orthorhombic In4GaAs5 (Imm2), -1% [100] uniaxial strain; PBEsol; atomic volume 26.9 A^3/atom
monoclinic CdSnSiO5 (C2/c), -1.6% [001] uniaxial strain; PBEsol; atomic volume 12.1 A^3/atom
tetragonal SiS2 (I-42d), +0.5% uniaxial strain along [100]; r2SCAN; atomic volume 22.3 A^3/atom [experimental value: unstrained SiS2 (I-42d): volume 21.34 Å³/atom (diffraction)]
rhombohedral Zn2STe (R3m), (10-10) in-plane biaxial strain of +2%; PET-OMAD-S+D3(BJ) (machine-learned potential); atomic volume 23.2 A^3/atom
cubic LaH2, (110) in-plane biaxial strain of +2%; PBEsol; atomic volume 15.0 A^3/atom [experimental value: unstrained LaH2 (Fm-3m): volume 15.00 Å³/atom (diffraction)]
monoclinic Ba6SeTe3S2 (C2); PBEsol; atomic volume 37.2 A^3/atom
cubic Be4Se3O (P-43m); GFN1-xTB (tight binding); atomic volume 14.8 A^3/atom
orthorhombic SnCd2Te3 (Ama2); PET-OMat-S (machine-learned potential); atomic volume 30.1 A^3/atom
BaNiAs (P-6m2); r²SCAN-L; atomic volume 24.0 A^3/atom
Cr2AlB (P63/mmc); r2SCAN; atomic volume 11.2 A^3/atom
MgCuP (F-43m); LDA; atomic volume 15.5 A^3/atom
monoclinic LaGa (P21/m); r2SCAN; atomic volume 28.1 A^3/atom
B1 YSe; LDA; atomic volume 22.4 A^3/atom [experimental value: volume 23.19 Å³/atom (diffraction)]
tetragonal CsAgBr2 (P4/nmm); r2SCAN; atomic volume 36.1 A^3/atom [experimental value: CsAgBr2 (Cmcm): volume 33.86 Å³/atom (diffraction)]
orthorhombic Mg3Y6Cu2Ni (Cmmm), (010) in-plane biaxial strain of -1%; HSE06; atomic volume 24.1 A^3/atom
ScRhAu2 (P4/mmm); HISS; atomic volume 16.4 A^3/atom
monoclinic Ba2Sc2O5 (C2/m); MACE-MPA-0 (machine-learned potential); atomic volume 17.2 A^3/atom
tetragonal Cs2CuAuBr6 (I4/mmm); PBEsol; atomic volume 31.2 A^3/atom
trigonal Cd2SeS (P3m1), (4,4) superlattice; PET-MAD-S 1.6+D3(BJ) (machine-learned potential); atomic volume 26.6 A^3/atom
rhombohedral NiCoO2 (R-3m), (0001) in-plane biaxial strain of +2.4%; PBEsol; atomic volume 9.6 A^3/atom
chalcopyrite CuTlTe2, (001) in-plane biaxial strain of -1%; r2SCAN; atomic volume 31.2 A^3/atom
tetragonal MoRu2Si (P4/mmm); PET-MAD-S 1.6 (machine-learned potential); atomic volume 13.4 A^3/atom
anti-Ruddlesden–Popper Ca4As2O (I4/mmm); PBEsol+D3(BJ); atomic volume 21.3 A^3/atom
tetragonal VGaRu2 (P4/mmm); HSE06; atomic volume 13.2 A^3/atom